CO2 (space group No. 136), at a pressure of 1 GPa; r2SCAN+D3(BJ); volume 12.9 A^3/atom; vs expt.: CO2 (Pa-3) at ambient pressure: volume 14.82 Å³/atom (150 K, diffraction)
Mg2Ni (space group No. 225); revTPSS (remark: doubtful: it includes the strain energy of another functional's geometry); relative energy vs. the P6222 polymorph 280.2 meV atom⁻¹
UO2Br (space group Cmcm), +0.8% uniaxial strain along [100]; r2SCAN+D3(BJ); maximum local spin moment 0.869 μ_B; strain energy 1.507 meV atom⁻¹; uniaxial normal stress (compression negative) 2.877 GPa
Al5NAs2P2 (space group No. 160); PET-OMat-S (machine-learned potential); elastic constant C44 34.49 GPa; VRH Poisson's ratio 0.331; empirical Vickers hardness estimate 4.699 GPa; aggregate compressional wave velocity V_P 6.369 km/s; polycrystalline shear wave velocity 3.198 km/s; θ_D^el 395.5 K
TlRbLa2O4 (space group P-6m2), on the lattice of CsRbLa2O4; evGW@r2SCAN; calculated lowest direct band-gap energy E_dir 3.649 eV
SrSi4O9 (space group No. 188); GGA-PBEsol; minimum optical phonon frequency ω_min at the Γ point (imaginary modes negative) 73.13 cm^-1; orientationally averaged electronic relative permittivity ε_r,∞ 2.851; direction-averaged n(0) 1.688; refractive index difference n_e − n_o -0.014
In3Al2As2Sb3 (space group No. 160), under biaxial strain of -1% in the (0001) plane; r2SCAN meta-GGA; strain energy 2.140 meV atom⁻¹; direction-averaged in-plane stress σ_ip (positive for tension) -1.121 GPa
Pd4Co5Ni (space group P-6m2); GGA-PBEsol; volume 12.3 A^3/atom
La3Ni4Ga2 (space group No. 12); rMS-RPBEl; density of states within about 0.2 eV of the Fermi energy 0.779 states/eV per atom
YAl2BN4 (space group No. 10); GGA-PBEsol; formation energy -0.66 eV per atom
IrNi6Cu5 (space group No. 71); SevenNet-l3i5 (machine-learned potential); bulk modulus B_0 175 GPa
Ba2Pb4TiO8 (space group No. 139); MACE-MPA-0 (machine-learned potential); bulk modulus B_0 85 GPa